Computed values

HSE06+BSE predicts that SO3 (P21/c) (+3% biaxial strain in the (001) plane, other dimensions held) has a lowest direct exciton binding energy of 2.347 eV, a spectral position of the lowest-energy bright exciton of 5.525 eV, a lowest photon energy hν with α ≥ 10 μm⁻¹ of 5.395 eV, a spectral reflectance at 589 nm of 6.419 % and a refractive index at 589 nm of 1.679. Experimentally, Ca2SnO4 (orthorhombic Pb2PtO4-type, Pbam) has a bulk modulus of 125 GPa (300 K, high-pressure synchrotron powder XRD). vdW-DF3-opt2 gives Ca2SnO4 (I4/mmm, no. 139) (pressurized to 16 GPa) an incompressibility of 196 GPa. vdW-DF-cx gives Au4Ag2Sn3 (C2/m, no. 12) (remark: doubtful: it relaxed to a cell whose proportions differ from the given one's by over 8%) a volume of 20.0 Å^3/atom. PET-OMat-S (machine-learned potential) predicts that YCuZnGa2 (I4mm, no. 107) has an elastic tensor component C44 of 45.73 GPa, a ν (Hill average) of 0.314, a polycrystalline longitudinal elastic wave velocity vl of 4.380 km/s, a speed of sound (shear waves, polycrystal) of 2.280 km/s and an elastic Debye temperature θD of 290.3 K. Hartree-Fock gives Ga4SnSb2Te (Fmm2, no. 42) ((001) plane strained biaxially by +1.6%) an E(ε) − E(0) of 4.727 meV per atom and an average in-plane normal stress (+ tensile, − compressive) of 1.505 GPa. r²SCAN predicts that Hg3SnSe2Br6 (C2/m) has an electron band mass of 0.58 m₀. r²SCAN predicts that TaNb3AsP3 (Cm) (-4.5% biaxial strain in the (001) plane) has a unit-cell parameter a of 11.45 Å, a unit-cell parameter b of 3.203 Å, a lattice parameter c of 7.001 Å, a crystal density of 8.436 g/cm³, an average nearest-neighbor distance ⟨dNN⟩ of 2.490 Å and a distance from tantalum to the closest atom in its first coordination shell of 2.473 Å. PBEsol0 gives 4H-Ge (P6_3/mmc, no. 194) (strained +3% in shear between [0001] and [11-20]) a calculated band gap of 0.98 eV. PBEsol gives TaAlRu (Pmma, no. 51) (remark: without LO-TO splitting) an ω_max(Γ) of 339 1/cm. r²SCAN gives AgIn (P4mm) (started as P4mm) a unit-cell parameter a of 3.104 Å, a lattice parameter c of 12.97 Å, a crystal density of 8.876 g/cm³, an average nearest-neighbor distance ⟨dNN⟩ of 2.994 Å and a shortest Ag nearest-neighbor distance of 2.900 Å. PET-MAD-S 1.6 (machine-learned potential) predicts that Mg4Hg2STe5 (P3m1, no. 156) (pressurized to 3 GPa) has a volume of 24.5 Å^3/atom. PET-OMAD-S (machine-learned potential) predicts that PbB2ZrO6 (R-3) (at 8 GPa) has a volume of 11.4 Å^3/atom. BLYP gives MnO (Cm) (at 8 GPa) a net magnetization of 0.00 μB per atom. LDA predicts that CoPt2Cu3 (Pmmm) (+1% biaxial strain in the (001) plane) has a calculated band gap of 0.00 eV. Experiment gives unstrained SiC (6H, P63mc) a refractive index of 2.7. PBEsol predicts that 6H-SiC (P6_3mc, no. 186) (strained +1.5% in shear between [1-100] and [11-20]) has a lowest photon energy hν with α ≥ 10 μm⁻¹ of 4.447 eV, a spectral reflectance at 589 nm of 22.96 %, a refractive index at 589 nm of 2.840, an optical extinction coefficient at a wavelength of 589 nm of 0.000, a refractive index at 193 nm of 3.851 and an optical extinction coefficient at a wavelength of 193 nm of 1.979. When C22H16N2 (P21/c) is measured, a = 9.059, b = 7.515, c = 12.102 Å (single crystal, 120 K, single-crystal X-ray diffraction, on the paper's own axes). HSE06+D3 predicts that C22H16N2 (P2_1/c, no. 14) (pressurized to 2 GPa) has a unit-cell parameter a of 8.937 Å, a unit-cell parameter b of 7.038 Å, a lattice parameter c of 11.41 Å, a crystal density of 1.432 g/cm³, an average nearest-neighbor distance ⟨dNN⟩ of 1.147 Å and a distance from nitrogen to the closest atom in its first coordination shell of 1.322 Å. HSE06 gives Ir2PbGa2 (P6_3/mmc, no. 194) (remark: without LO-TO splitting) an ω_max(Γ) of 215 1/cm. BEEF-vdW predicts that Cr2Ru3Sn (P4/mmm, no. 123) (with the lattice vectors of Cr2Ru3Al) has a net magnetization of 0.51 μB per atom. r²SCAN predicts that FeCoPd4Ni5 (Cm, no. 8) ((001) plane strained biaxially by +3%) has a volume of 12.8 Å^3/atom. r²SCAN predicts that Ba2PbWO6 (C2/m, no. 12) has a volume of 16.2 Å^3/atom. EV93 predicts that VSnS3Se (Pm, no. 6) (with the lattice vectors of TaSnS3Se) has a near-Fermi-level density of states (DOS, window half-width ≈ 0.2 eV) of 0.351 states/eV per atom, a DOS spin polarization near EF of 83.26 % and a largest on-site spin moment of 1.207 Bohr magnetons. r2SCAN+rVV10 gives ordered Sr2InZn3Sn1.5Ge2.5 (Fmm2, no. 42) ((001) plane strained biaxially by -0.75%) a volume of 22.5 Å^3/atom. HISS predicts that SmNiSi (I4_1md, no. 109) has a calculated band gap of 0.00 eV. r²SCAN gives La2AgAuO4 (P-1, no. 2) (+2% [010] uniaxial strain, lateral dimensions fixed) an electron band mass of 0.64 m₀. r²SCAN gives RbSbSeTe (R3m, no. 160) a formation energy of -0.69 eV per atom. optB88-vdW predicts that ordered MnRu2Si0.5Ge0.5 (P4/mmm, no. 123) (with the lattice vectors of Mn2Co4SiGe) has a net magnetization of 0.73 μB per atom. PBEsol predicts that Sr2Nb2O7 (Cmc2_1, no. 36) (-3% [100] uniaxial strain, lateral dimensions fixed) has a directionally averaged hole effective mass (harmonic mean) of 1.917 m₀, an E(ε) − E(0) of 12.75 meV per atom and a uniaxial stress (tension positive) of -9.511 GPa. LDA gives SbSe2 (P-3m1) a near-Fermi-level density of states (DOS, window half-width ≈ 0.2 eV) of 0.566 states/eV per atom and a mean Fermi speed of 4.645 10⁵ m/s. GLLB-SC gives RbGaHf2O6 (P4/mmm) (+4.5% biaxial strain in the (110) plane) a calculated minimum direct band gap of 4.275 eV. r2SCAN+D3(BJ) gives VW3Se6Te2 (P-6m2, no. 187) (remark: doubtful: the average over energy may be far from the value at the Fermi level itself, and can even change the other way) a near-Fermi-level density of states (DOS, window half-width ≈ 0.4 eV) of 0.124 states/eV per atom. HSE06 gives Ca2MgO3 (P-3m1, no. 164) a volume of 12.3 Å^3/atom. PBEsol predicts that MgNi2Ga (Fm-3m) has an incompressibility of 138 GPa.